Simulation summary

Task: estimate the r2SCAN meta-GGA result for trigonal TiInNaF$_{6}$ in P312, trigonal (remark: doubtful).
Answer: mean electron mass 5.85 m_e

Task: estimate the DFT-LDA result for monoclinic SnTiS$_{3}$Se in C2/m, monoclinic.
Answer: density of states within about 0.4 eV of the Fermi level 0.304 states/eV per atom

Q: What does HISS give for cubic MoW$_{2}$Nb in F$\bar{4}$3m, cubic?
A: The mean Fermi velocity is 9.638 10⁵ m/s, the shear modulus (Hill average) is 127.0 GPa, the Young's modulus (Hill average) is 333.0 GPa, the elastic constant C11 is 531.6 GPa, the elastic constant C12 is 175.1 GPa and the elastic constant C44 is 100.9 GPa.

Task: estimate the DFT-LDA result for TiAl3-type Pt$_{3}$Ta.
Answer: density of states within about 0.2 eV of the Fermi level 0.389 states/eV per atom and mean Fermi velocity 5.366 10⁵ m/s

Q: What does DFT (PBEsol) give for rhombohedral AlZn$_{3}$Li$_{2}$ in R$\bar{3}$m, rhombohedral?
A: The density of states within about 0.4 eV of the Fermi level is 0.263 states/eV per atom and the highest zone-centre vibration of the computed cell is 389.3 cm⁻¹.

Q: What does HSE06 hybrid DFT give for orthorhombic Zn$_{2}$CdS$_{2}$Se in Cmc2$_{1}$, orthorhombic?
A: The calculated band gap is 2.6 eV.

Task: estimate the r2SCAN meta-GGA result for monoclinic Ca$_{2}$LiNaAsP in Pm, monoclinic.
Answer: energy of formation -1.1 eV/atom

Task: estimate the HSE06 hybrid DFT result for Ta3Mn in P4/mmm (remark: without LO-TO splitting).
Answer: top optical phonon 284 cm-1

Task: estimate the MS2 result for YRu2Ga3 in P6/mmm.
Answer: calculated band gap 0.0 eV

Task: estimate the DFT (PBEsol) result for cubic AlBa$_{2}$SbO$_{6}$ in Fm$\bar{3}$m, cubic.
Answer: shear modulus (Hill average) 102.7 GPa, Young's modulus (Hill average) 254.0 GPa, elastic constant C11 252.2 GPa, elastic constant C12 114.7 GPa and elastic constant C44 134.5 GPa

Q: What does r2SCAN meta-GGA give for orthorhombic ruthenium diboride (shear strain of +1.5% between the [001] and [100] directions)?
A: The calculated band gap is 0.0 eV.
Experiment gives unstrained RuB2 (orthorhombic layered, puckered boron honeycomb, Pmmn) a band gap of 0 eV (metallic, no gap).

Q: What does DFT (PBEsol) give for tetragonal AgNb$_{2}$ in I4/mmm, tetragonal (remark: without LO-TO splitting)?
A: The top optical phonon is 218 cm-1.

Task: estimate the r2SCAN meta-GGA result for triclinic RuFrCl$_{2}$F$_{4}$ in P$\bar{1}$, triclinic (remark: not the ground state; doubtful).
Answer: mean electron mass 2.52 m_e

Task: estimate the optPBE-vdW result for cubic lithium antimonide (Li$_{3}$Sb) in Fm$\bar{3}$m, cubic.
Answer: volume 18 Å³/atom
Measurements on it find a volume of 17.75 Å³/atom (diffraction).

Q: What does r2SCAN meta-GGA give for WNi6Zn in P4/mmm (+2% biaxial strain in the (001) plane) (remark: without LO-TO splitting)?
A: The top optical phonon is 279 cm-1.

Q: What does HSE06 hybrid DFT give for Ga4AlAs5 in I-4?
A: The energy of formation is -0.5 eV/atom.

Task: estimate the r2SCAN+rVV10 result for Ba2Ag5YSe5S in Cm.
Answer: calculated smallest direct gap 1.562 eV

Q: What does r2SCAN meta-GGA give for cubic AgAuZr$_{6}$ in Pm$\bar{3}$, cubic?
A: The lattice constant a is 5.529 Å, the density is 8.371 g/cm³ and the mean distance to the nearest neighbour is 2.831 Å.

Task: estimate the DFT-LDA result for tetragonal Mn$_{2}$OSe in I$\bar{4}$2d, tetragonal (in the Zn$_{2}$OSe lattice).
Answer: density of states within about 0.2 eV of the Fermi level 0.737 states/eV per atom, spin polarisation near the Fermi level 6.13 % and largest spin moment on one atom 4.473 μB

Q: What does DFT (PBEsol) give for tetragonal Cu$_{2}$AgSbTe$_{4}$ in I$\bar{4}$2m, tetragonal (under 6 GPa pressure)?
A: The volume is 26 Å³/atom.

Task: estimate the HSE06 hybrid DFT result for rhombohedral ZrNiO$_{3}$ in R$\bar{3}$, rhombohedral (ε$_{biax}$ = +1% in the (10$\bar{1}$0) plane).
Answer: lattice constant c 14.09 Å, density 5.711 g/cm³, mean distance to the nearest neighbour 2.038 Å, shortest distance from O to its first shell of neighbours 2.018 Å, longest distance from O to its first shell of neighbours 2.208 Å and strain normal to the (10-10) plane -0.885 %

Task: estimate the OFR2 result for orthorhombic Ti$_{2}$MoHfN$_{4}$ in Pmm2, orthorhombic.
Answer: energy of formation -1.6 eV/atom

Task: estimate the SevenNet-l3i5 (machine-learned potential) result for rhombohedral Zn$_{2}$Mg$_{2}$S$_{3}$Te in R3m, rhombohedral.
Answer: energy of formation -0.9 eV/atom

Task: estimate the vdW-DF-cx result for Sb2S2Se in R-3m.
Answer: lowest optical phonon at the zone centre (negative if imaginary) 60.98 cm⁻¹